Q: What does SevenNet-0+D3(BJ) (machine-learned potential) give for dimorphite (tetraarsenic trisulfide) (biaxially strained by +0.5% in the (001) plane) (remark: doubtful: it relaxed to a cell whose proportions differ from the given one's by over 8%)?
A: The cell volume per atom is 24.3 Å3/atom.
In experiments on unstrained As4S3 (Pnma), the volume is 26.28 Å³/atom (diffraction).